RbNbCl6 in R-3 by DFT-PBEsol => K0 11 GPa
LaRuIn intermetallic in P-62m, (10-10) surface, film 6.4 angstroms in thickness by PBEsol+DMFT => maximum long-time d-shell magnetic moment in the paramagnetic phase 0.096 μ_B, max. d-shell μ_inst 1.450 μ_B, quasiparticle mass enhancement factor m*/mb 1.065
Bi3InSe6 (bismuth indium selenide) in Cm by r2SCAN0 => calculated maximum gap around the Fermi energy 1.442 eV, calculated energy separation between the highest filled and lowest empty states 1.442 eV [measured: Bi1.5In0.5Se3 (alloy, R-3m): band gap = 0.6 eV (film, optical)]
Pd6InSb (palladium indium antimonide) in P-6m2, Pb dopant on an In site (Pb_{In}), 1 of 6 replaced by DFT-r2SCAN => substitution energy 0.92 eV
Mg2Zr2Ti intermetallic in I4/mmm by HSE12s => average DOS within approximately ±0.4 eV of the Fermi level 0.564 states/eV per atom
BaAgSn intermetallic in P4/nmm, (1 0 0) surface, film 4.9 angstroms in thickness by SevenNet-l3i5 (machine-learned potential) => specific surface energy 0.45 J/m²
MnS (manganese sulfide) in I-4m2 by DFT-PBEsol => largest on-site spin moment 3.783 μ_B [measured: MnS (α, Fm-3m): ordered moment = 5 μB (for Mn, low temperature, neutron diffraction)]
Ti4NiCu intermetallic in P4/mmm, Mn dopant on a Ni site (Mn_{Ni}), 1 of 4 replaced by HISS => average DOS within approximately ±0.4 eV of the Fermi level 0.489 states/eV per atom